Computed values

| formula | space group | system | method | remark | result | experimental value |
|---|---|---|---|---|---|---|
| L12 Mn3Ge | Pm-3m | - | r2SCAN+SOC | - | density of states within about 0.2 eV of the Fermi level 0.614 states/eV per atom; largest spin moment on one atom 3.191 μB; largest orbital moment on one atom, in size 0.003 μB | ordered moment = 0.87 μB (powder, for Mn, saturation magnetisation per Mn) |
| monoclinic InGaSb2Se2 | Pm, #6 | - | DFT (LDA) | - | volume 29.9 Å³/atom | - |
| trigonal ZrSnS3Se | P3m1, #156 | - | RPA@r2SCAN | - | formation energy -1.17 eV/atom | - |
| orthorhombic Rh2Zr3Cd | Fmmm, #69 | - | DFT-PBEsol | - | lowest optical phonon at the zone centre (negative if imaginary) -81.52 cm⁻¹ | - |
| rhombohedral SrNiMn2 | R3m, #160 | - | DFT-PBEsol | not the ground state | bulk modulus 55 GPa | - |
| tetragonal ordered Cd0.75Zn0.25O | I4/mmm, #139 | - | MACE-MPA-0 (machine-learned potential) | - | formation energy -1.19 eV/atom | - |
| rhombohedral HgSc4As4Se | R3m, #160 | - | DFT-PBEsol | - | formation energy -0.72 eV/atom | - |
| monoclinic Pt3TeS5 | Cm, #8 | under uniaxial strain of -1.5% in the [010] direction | rVV10 | - | volume 20.7 Å³/atom | - |
| tetragonal CdTiTa | P4/nmm, #129 | - | MACE-MPA-0 (machine-learned potential) | without LO-TO splitting | highest zone-center phonon 202 cm-1 | - |
| orthorhombic ordered Hg0.6Zn0.4S | Imm2, #44 | - | DFT-PBEsol | doubtful: the gap is so narrow that the bands may be inverted | electron effective mass 0.04 m_e | - |
| NbPd2Al3 | P4/mmm | - | DFT-PBEsol | - | formation energy -0.70 eV/atom | - |
| chalcopyrite ZnSiN2 | - | biaxially strained by -1% in the (001) plane | DFT-r2SCAN | - | volume 10.1 Å³/atom | - |